Crystal  Space group  System  Theory  Result  observed
orthorhombic CaLaAuSi3  Amm2  under biaxial strain of -2.25% in the (001) plane, other dimensions fixed  LDA  mean in-plane stress, positive in tension -4.657 GPa  -
rhombohedral Al5P3As2  R3m  -  GFN1-xTB (tight binding)  shear modulus (Hill average) 33.65 GPa; Young's modulus (Hill average) 86.76 GPa; elastic constant C11 121.7 GPa; elastic constant C12 45.97 GPa; elastic constant C13 37.87 GPa; elastic constant C33 130.7 GPa  -
tetragonal TiTa  P4/mmm  -  LDA  density of states within about 0.2 eV of the Fermi level 1.534 states/eV per atom; mean Fermi velocity 3.683 10⁵ m/s  -
sc arsenic  -  -  PBE  volume 20.4 Å³ per atom  As (R-3m): volume = 21.53 Å³/atom (diffraction)